{"compound": "Ti3GaC", "space_group": "Cmcm, orthorhombic", "system": "-2.4% uniaxial strain along [001]", "method": "AM05", "density of states within about 0.2 eV of the Fermi level [states/eV per atom]": 0.708}
{"compound": "Nb4MoN5", "space_group": "Amm2, orthorhombic", "method": "MACE-MPA-0 (machine-learned potential)", "shear modulus (Hill average) [GPa]": 160.8, "Young's modulus (Hill average) [GPa]": 425.0, "Poisson's ratio (Hill average)": 0.321, "longitudinal speed of sound in a polycrystal [km/s]": 8.569, "transverse speed of sound in a polycrystal [km/s]": 4.397, "elastic Debye temperature [K]": 664.7}
{"compound": "LaHf2Zn", "space_group": "P4/mmm, tetragonal", "method": "PBEsol", "lowest optical phonon at the zone centre (negative if imaginary) [cm⁻¹]": 70.73, "resistivity from phonons at 300 K (in the basal plane) [μΩ cm]": 31.11, "resistivity from phonons at 300 K (along c) [μΩ cm]": 56.71, "electron-phonon coupling constant λ": 0.411, "electrons' mean free path at 300 K [nm]": 5.163}
{"compound": "Cs4BeBi2", "space_group": "R-3m, rhombohedral", "method": "PBEsol", "formation energy [eV per atom]": -0.30}
{"compound": "strontium titanate", "space_group": "R-3, rhombohedral", "system": "+3% biaxial strain in the (10-10) plane", "method": "r2SCAN", "lowest optical phonon at the zone centre (negative if imaginary) [cm⁻¹]": 121.4, "mean electronic relative permittivity": 4.244, "long-wavelength refractive index (mean over directions)": 2.060, "expt.": "unstrained SrTiO3 (Pm-3m): refractive index = 2.49 (average index, visible); unstrained SrTiO3 (cubic perovskite, Pm-3m): electronic permittivity = 5.1 (single crystal, ellipsometry)"}
{"compound": "CdHg3STe3", "space_group": "Amm2, orthorhombic", "system": "+0.8% biaxial strain in the (001) plane", "method": "PBEsol", "lowest optical phonon at the zone centre (negative if imaginary) [cm⁻¹]": 15.01}
{"compound": "CdZnSc4O8", "space_group": "F-43m", "system": "on the lattice of CdZnIn4O8", "method": "CAM-B3LYP", "calculated band gap [eV]": 7.57}
{"compound": "Li2H6PtO6", "space_group": "P-3", "method": "r2SCAN+D3(BJ)", "calculated smallest direct gap [eV]": 3.147}
{"compound": "Mg2Cd3Se2Te3", "space_group": "Imm2, orthorhombic", "system": "at 4 GPa", "method": "r2SCAN", "volume [Å³ per atom]": 29.5}
{"compound": "In3B2P3As2", "space_group": "Imm2, orthorhombic", "method": "r2SCAN", "remark": "doubtful: the gap is so narrow that the bands may be inverted", "electron effective mass [electron masses]": 0.11}
{"compound": "cubic calcium fluoride", "system": "-1.5% uniaxial strain along [110]", "method": "r2SCAN", "remark": "without LO-TO splitting", "highest zone-center phonon [cm⁻¹]": 335, "expt.": "unstrained CaF2 (fluorite, Fm-3m): highest zone-centre phonon = 323 cm⁻¹ (single crystal, 300 K, Raman spectroscopy)"}
{"compound": "CaInCrF6", "space_group": "P312, trigonal", "system": "on the lattice of CaInVF6", "method": "PBEsol", "lowest optical phonon at the zone centre (negative if imaginary) [cm⁻¹]": 50.50}
{"compound": "Cu2Sc2STe3", "space_group": "C2, monoclinic", "method": "r2SCAN", "formation energy [eV per atom]": -0.99}
{"compound": "orthorhombic zinc silicon nitride", "system": "-0.5% biaxial strain in the (001) plane", "method": "HISS", "calculated band gap [eV]": 5.88}
{"compound": "Hf2CoN", "space_group": "Cmcm, orthorhombic", "system": "-2.4% uniaxial strain along [010], other dimensions held", "method": "rVV10", "density of states within about 0.2 eV of the Fermi level [states/eV per atom]": 0.683}
{"compound": "calcium tungstate", "space_group": "P2/c, monoclinic", "system": "-0.8% biaxial strain in the (100) plane", "method": "r2SCAN", "remark": "without LO-TO splitting", "highest zone-center phonon [cm⁻¹]": 913, "expt.": "unstrained CaWO4 (scheelite, I41/a): highest zone-centre phonon = 912 cm⁻¹ (single crystal, Raman, Ag mode)"}
{"compound": "calcium stannate", "space_group": "Cmcm, orthorhombic", "method": "HSE06", "calculated band gap [eV]": 4.33, "expt.": "CaSnO3 (orthorhombic perovskite): band gap = 4.4 eV"}
{"compound": "NbPtAl2", "space_group": "P4/mmm, tetragonal", "system": "-1.5% uniaxial strain along [001]", "method": "HISS", "volume [Å³ per atom]": 15.3}
{"compound": "H8PNF2", "space_group": "F-43m, cubic", "method": "AFQMC", "cohesive energy [eV/atom]": 3.091}
{"compound": "Ta3V2", "space_group": "I4/mmm, tetragonal", "method": "PBEsol", "volume [Å³ per atom]": 15.8}
{"compound": "LaBiO2S", "space_group": "I4mm, tetragonal", "method": "r2SCAN", "static dielectric constant": 32.5}
{"compound": "BeZn3Cd2S4Se2", "space_group": "P1, triclinic", "method": "HSE06", "formation energy [eV per atom]": -0.90}
{"compound": "Ti2VAu", "space_group": "P4/mmm, tetragonal", "method": "WC", "remark": "doubtful: the average over energy may be far from the value at the Fermi level itself, and can even change the other way", "density of states within about 0.2 eV of the Fermi level [states/eV per atom]": 1.077}
{"compound": "LiAgCu", "space_group": "Imm2, orthorhombic", "system": "on the lattice of AuAgCu", "method": "SOGGA", "density of states within about 0.2 eV of the Fermi level [states/eV per atom]": 0.292}